ordered GaAs₀.₅Sb₀.₅ (P3m1, trigonal)
functional: DFT (r2SCAN)
ρ_calc: 5.409 g/cc
average nearest-neighbor distance: 2.513 angstrom
lattice parameter along the a axis: 4.162 angstrom
unit cell dimension c: 6.877 angstrom
average distance from the Ga site to its 4 nearest neighbors: 2.560 angstrom

wurtzite InP (P6₃mc, hexagonal)
functional: r²SCAN+D3(BJ)
remark: without LO-TO splitting
highest phonon wavenumber at q = 0 (without LO–TO splitting): 340 cm^-1
experiment: InP (zinc blende, F-43m): highest zone-centre phonon 305 cm⁻¹ (single crystal, 300 K, Raman scattering)

CsCl-type LiAu
functional: DFT (PBEsol)
average DOS within approximately ±0.2 eV of the Fermi level: 0.250 states/eV per atom

Na2BiNbO6 (R3)
functional: DFT (LDA)
effective mass of electrons: 0.51 m0

fluorite TiO2 (Fm-3m)
functional: DFT (LDA)
V/N: 8.9 A^3/atom
experiment: TiO2 (P42/mnm): volume 10.39 Å³/atom (300 K, diffraction)

CdPbSe₂ (P4/mmm, tetragonal)
functional: r²SCAN+rVV10
remark: doubtful: it includes the strain energy of another functional's geometry
formation energy per atom: -0.60 eV atom⁻¹

InGaAl₂O₆ (R3, rhombohedral)
functional: MACE-MPA-0 (machine-learned potential)
modulus of rigidity (Hill average): 94.83 GPa
polycrystalline Young's modulus (Hill): 244.8 GPa
elastic stiffness c11: 356.9 GPa
elastic stiffness c12: 149.6 GPa
elastic stiffness c13: 108.5 GPa
elastic stiffness c33: 319.1 GPa

cubic perovskite PbSnO₃ (Pm3̄m, cubic)
functional: BLYP
remark: doubtful
hole effective mass (harmonic mean over directions): 1.562 m0

SnSi4C5 (I-4), at 6 GPa
functional: PBE0@PBE
theoretical direct gap E_g,dir: 3.643 eV

LiAgClBr (P4/mmm, tetragonal)
functional: PBE0@PBE
theoretical E_g: 3.29 eV

Gd₆Cu₇Zn₁₆ (I4̄2m, tetragonal)
functional: PBE+U
net magnetic moment μ: 0.00 μB/atom

La4S5O (Cm), -1.2% biaxial strain in the (001) plane
functional: DFT (PBE)
V/N: 25.6 A^3/atom

Sn2HfGeN4 (Cm)
functional: DFT (PBE)
hole effective mass (harmonic mean over directions): 0.591 m0

InPbSe (R-3m)
functional: r²SCAN+rVV10
remark: doubtful: it includes the strain energy of another functional's geometry
formation energy per atom: -0.22 eV atom⁻¹

2H-WSe2 (P63/mmc), -1% biaxial strain in the (0001) plane
functional: PBE+D3(BJ)
V/N: 19.6 A^3/atom
experiment: unstrained WSe2 (P63/mmc): volume 20.26 Å³/atom (diffraction)

PtS₂ (P3̄m1, trigonal), +0.8% biaxial strain in the (0001) plane
functional: r²SCAN+D3(BJ)-ATM
remark: doubtful: it relaxed to a cell whose proportions differ from the given one's by over 8%
theoretical E_g: 0.82 eV
experiment: unstrained PtS2 (P-3m1): band gap 0.95 eV (layer-type structure)

MoS₂, sheet
functional: DFT (PBEsol)
conduction band minimum below the vacuum level: 4.18 eV

RbPtNiF5 (Imma)
functional: PBE+U
V/N: 16.0 A^3/atom

Ti3Mo3Co7 (R3m), -1.5% biaxial strain in the (11-20) plane
functional: EAM (force field)
V/N: 13.5 A^3/atom

ilmenite-type MnSnO₃ (R3̄, rhombohedral)
functional: PBE+U
largest local magnetic moment (spin contribution): 4.605 μB

Ga2Al4AsPSb4 (P3m1), -1.6% biaxial strain in the (0001) plane
functional: PET-OMAD-S (machine-learned potential)
V/N: 25.7 A^3/atom

InGa2P3 (I-4m2)
functional: DFT (PBEsol)
V/N: 21.8 A^3/atom

V₂WTiO₈ (Pm, monoclinic), on the lattice of Nb2WTiO8
functional: DFT (LDA)
average DOS within approximately ±0.4 eV of the Fermi level: 0.386 states/eV per atom
spin polarization near the Fermi level: 60.22 %
largest local magnetic moment (spin contribution): 1.642 μB

Ni₂AuIn₃ (Cmmm, orthorhombic), +2% uniaxial strain along [010], other dimensions held
functional: DFT (PBE)
average DOS within approximately ±0.2 eV of the Fermi level: 0.537 states/eV per atom
strain energy: 3.296 meV per atom
σ (uniaxial, tension positive): 2.779 GPa